At the G0W0 with spin-orbit coupling level, orthorhombic Mg$_3$ZnS$_4$ [Pmn2$_1$, no. 31] shows a calculated band gap of 5.05 eV.

According to HSE, orthorhombic K$_2$Zn$_4$Mn$_2$Si$_4$O$_{15}$ [Imm2, no. 44] has a calculated band gap of 3.13 eV.

At the HSEsol level, HoAg16In15Se16S16 [C2] (remark: 4f levels left out) shows a calculated band gap of 1.28 eV.

According to HSE, orthorhombic SiS [Cmcm, no. 63] has a calculated band gap of 0.30 eV.

At the r²SCAN level, monoclinic Ta$_5$Nb$_5$W$_2$ [C2/m, no. 12] shows a calculated band gap of 0.00 eV.

According to HSE, monoclinic Sr$_2$NdTaO$_6$ [P2$_1$/c, no. 14] (remark: 4f levels left out) has a calculated band gap of 5.29 eV.

At the HSE level, Sr3Ga2N4 [Pnna] shows a calculated band gap of 2.76 eV.

At the HSE level, rock-salt CaSe [Fm-3m] shows a calculated band gap of 3.00 eV. Experimentally, it has a band gap of 3.85 eV (NaCl structure, 2 K, indirect, X-Gamma).

At the r²SCAN level, monoclinic Hf$_5$NbN$_6$ [C2/m, no. 12] shows a calculated band gap of 0.00 eV.

According to r2SCAN+rVV10, Cu2Hg3S4 [C2/c] has a calculated band gap of 0.11 eV.

According to r2SCAN+rVV10, orthorhombic SrBiO$_2$Cl [Cmcm, no. 63] has a calculated band gap of 3.83 eV. When it is measured, the band gap is 3.5 eV (powder).

At the HSE level, orthorhombic Lu$_2$TiO$_5$ [Cmcm, no. 63] shows a calculated band gap of 4.80 eV.

According to r²SCAN, monoclinic LiInGe$_2$O$_6$ [C2/c, no. 15] has a calculated band gap of 3.32 eV.

At the r2SCAN+rVV10 level, rhombohedral BiAsTe$_3$ [R3m, no. 160] shows a calculated band gap of 0.54 eV.

According to HSEsol, Mg4HgCd11Te16 [I-42m] has a calculated band gap of 1.78 eV.

According to r2SCAN+rVV10, tetragonal Rb$_2$Ba$_6$Sb$_5$HO [I4/mcm, no. 140] has a calculated band gap of 1.10 eV.

According to HSE, Sr5Sb2O2 [Ima2] has a calculated band gap of 1.98 eV.

At the HSE level, cubic Cu$_6$CdGeS$_8$ [F-43m, no. 216] shows a calculated band gap of 0.00 eV.

At the HSE level, orthorhombic PbCN$_2$ [Pnma, no. 62] shows a calculated band gap of 2.50 eV.

According to r2SCAN+rVV10, orthorhombic W$_2$CoB$_2$ [Immm, no. 71] has a calculated band gap of 0.00 eV.

At the G0W0@HSE06 with spin-orbit coupling level, trigonal Au$_2$InGaO$_4$ [P-3m1, no. 164] (start: HSE06) shows a calculated band gap of 1.41 eV.

At the HSE level, monoclinic BaLaBi$_2$S$_6$ [P2$_1$/c, no. 14] shows a calculated band gap of 1.33 eV.

According to HSE, cubic BaMg$_3$O$_4$ [Pm-3m, no. 221] has a calculated band gap of 1.61 eV.

According to HSE, tetragonal Cs$_3$Sr$_2$Br$_7$ [I4/mmm, no. 139] has a calculated band gap of 5.35 eV.